Within PBEsol, a (11-20)-oriented surface of Ir2CoAl in P3m1 (4.1 Å slab) is found to have a net magnetic moment μ of 0.27 μ_B/atom.
The (100) surface of CeRh2Ge2 in I4/mmm (8.2 Å film) was studied in PBEsol, where its net magnetic moment μ equals 0.11 μ_B/atom.
Within PBEsol, the (001) surface of Rb3Mn2Br7 in I4/mmm (13.6 Å film) (remark: not the ground state) is found to have a net magnetic moment μ of 0.83 μ_B/atom.
Within HSE06, a (10-10)-oriented surface of Mg2MnPd3 in P-3m1 (11.4 Å slab) (remark: not the ground state) is found to have a net magnetic moment μ of 0.80 μ_B/atom.
A (11-20)-oriented surface of SrRuOsO6 in P312 (7.9 Å slab) was studied in mBEEF (remark: doubtful), where its net magnetic moment μ equals 0.15 μ_B/atom.
A (110)-oriented surface of NbRu2Fe in P4/mmm (6.6 Å slab) was studied in optB86b-vdW+SOC, where its net magnetic moment μ equals 0.81 μ_B/atom.
Within PBEsol, a (110) slab of Ti2VSn (about 12 Å thick, orientation given in the ordered crystal's axes, with lead in place of the outermost tin) is found to have a net magnetic moment μ of 0.11 μ_B/atom.
The (010) surface of LiAg3Ru2O6 in C2/m (13.3 Å film) was studied in PBEsol (remark: doubtful: the cell isn't fully relaxed), where its net magnetic moment μ equals 0.13 μ_B/atom.
HfVAu4 in P4/mmm was studied in r²SCAN, where its net magnetic moment μ equals 0.36 μ_B/atom.
A (100)-oriented surface of ReCr2O6 in P4_2/mnm (4.5 Å slab) was studied in r²SCAN, where its net magnetic moment μ equals 0.78 μ_B/atom.
A (10-10)-oriented surface of CrRh5 in P-62m (4.0 Å slab) was studied in PBEsol, where its net magnetic moment μ equals 0.26 μ_B/atom.
Within PBEsol, a (110)-oriented surface of Sr2Mn2SnO8 in C2/m (10.4 Å slab) is found to have a net magnetic moment μ of 0.46 μ_B/atom.
The (11-20) surface of CoPdNi2 in P-6m2 (5.1 Å film) was studied in PBEsol, where its net magnetic moment μ equals 0.88 μ_B/atom.
CoFePd3Ni3 in P4mm was studied in LAK, where its net magnetic moment μ equals 1.11 μ_B/atom.
A sheet of Hf2VTe6 in C2/m (1 layer) was studied in r2SCAN+D3(BJ), where its net magnetic moment μ equals 0.20 μ_B/atom.
Within HSE06, a (110)-oriented surface of K2PuCl6 in C2/m (17.6 Å slab) is found to have a net magnetic moment μ of 0.44 μ_B/atom.
Within WC, C15 LaCo2 (remark: doubtful: a missing or small moment may come from starting with too little spin, or none) is found to have a net magnetic moment μ of 0.00 μ_B/atom.
La3Mn2Sb3O14 in R-3m was studied in r²SCAN, where its net magnetic moment μ equals 0.45 μ_B/atom.
RbCrF6 in R-3 was studied in HSE06, where its net magnetic moment μ equals 0.12 μ_B/atom.
A (110)-oriented surface of SmTl in Pm-3m (13.7 Å slab) was studied in PBEsol, where its net magnetic moment μ equals 3.01 μ_B/atom.
Within PBEsol, a (110)-oriented surface of IrCoAl2 in P4/mmm (8.3 Å slab) is found to have a net magnetic moment μ of 0.00 μ_B/atom.
Within LDA, ScCrO4 in I4_1/amd is found to have a net magnetic moment μ of 0.16 μ_B/atom.
Within HSE06, MnPSe4 in C2/m is found to have a net magnetic moment μ of 0.40 μ_B/atom.
Experimentally, Fe3S4 (Fd-3m) has a saturation moment per atom of 0.5343 μB (powder, 5 K, magnetometry). Fe3S4 in C2/m was studied in TM, where its net magnetic moment μ equals 0.54 μ_B/atom.
Within N12, a (110)-oriented surface of V2CrCo in P4/mmm (4.1 Å slab) is found to have a net magnetic moment μ of 0.07 μ_B/atom.
Within r2SCAN+rVV10, a (110)-oriented surface of L21 MnPd2Sn (4.5 Å slab) is found to have a net magnetic moment μ of 1.19 μ_B/atom.
Nb3VO8 in C2/m was studied in PBEsol, where its net magnetic moment μ equals 0.16 μ_B/atom.
Within optPBE-vdW, LaCrCl2F4 in I4/mmm is found to have a net magnetic moment μ of 0.38 μ_B/atom.
Within PBEsol, rhombohedral HoOF is found to have a net magnetic moment μ of 1.33 μ_B/atom.
A (100)-oriented surface of La3Mn2N5 in Immm (5.4 Å slab) was studied in PBEsol (remark: not the ground state), where its net magnetic moment μ equals 0.37 μ_B/atom.
A (100)-oriented surface of RhCo2 in P4/nmm (3.9 Å slab) was studied in PBEsol, where its net magnetic moment μ equals 1.34 μ_B/atom.
A (001)-oriented surface of Co3Ni in Pmmn (12.8 Å slab) was studied in r²SCAN, where its net magnetic moment μ equals 1.55 μ_B/atom.